First-principles data

monoclinic ClF2V (C2/c) by r²SCAN+U => V/N 17.3 A^3/atom
hexagonal potassium monoferrite (P6_322) by r²SCAN+U => largest local moment 3.63 Bohr magnetons, net magnetization 0.00 T, FM stabilisation energy against the most favourable competing order -358 meV per magnetic atom; vs experiment: KFeO2 (Pbca): ordered moment = 3.91 μB (for Fe, neutron powder diffraction)
orthorhombic CdNa2Sb2Sr (Pmc2_1) by DFT-r2SCAN => ΔEf -0.72 eV per atom
orthorhombic TiZr8 (Pmma) by DFT-r2SCAN => total magnetic moment per atom 0.00 Bohr magnetons per atom
tetragonal lithium calcium germanate (I-42m) by G0W0 with the Bethe-Salpeter equation (from r²SCAN) => theoretical G0W0+BSE optical gap 6.70 eV, energy of the lowest-lying direct excitonic state at the G₀W₀+BSE level 6.75 eV, theoretical exciton binding energy included in the optical gap 0.63 eV
tetragonal NaNiSe (P4/nmm), double counting: fixed, kelvin: 600 by PBEsol+DMFT at 600 K with a fixed double counting, paramagnetic => gap in the paramagnetic DMFT spectral function 0.8 eV, max. long-lived local moment mz (DMFT, PM phase) 0.9 Bohr magnetons, largest equal-time local moment ⟨m_z²⟩^(1/2) from dynamical mean-field theory (DMFT) 1.03 Bohr magnetons
LiSc2Al3 (R-3m) by DFT-PBE => density ρ 2.71 g/cm³, atomisation energy per atom 3.73 eV per atom, total DOS at the Fermi energy 0.73 per eV per atom
tetragonal GeNiPd (P4/nmm) by DFT-r2SCAN => G 58 GPa, Young's modulus 156 GPa
tetragonal Co2Sn2Th (P4/nmm) by DFT-r2SCAN => largest local moment 1.35 Bohr magnetons, net magnetization 0.00 T, spin polarization ratio at the Fermi energy (absolute value) 0.0 %
trigonal F6FeTl (P-31c) by r²SCAN+U => theoretical energy band gap 3.32 eV
post-perovskite CaO3Pt by DFT-r2SCAN => theoretical smallest direct gap 1.76 eV
Dy2SbO2 (I4/mmm) by DFT-r2SCAN => ΔEf -3.01 eV per atom
tetragonal AlBe2CuSe4 (I-4) by DFT-HSE06 => theoretical smallest direct gap 3.02 eV, density ρ 4.56 g/cm³
monoclinic Ga2SeTe2 (Cc) by DFT-PBE => total magnetic moment per atom 0.00 Bohr magnetons per atom
orthorhombic AsCoZr (Pnma) by DFT-r2SCAN => V/N 15.0 A^3/atom
rhombohedral Cr4F12K3 (R-3) by r²SCAN+U => theoretical smallest direct gap 1.10 eV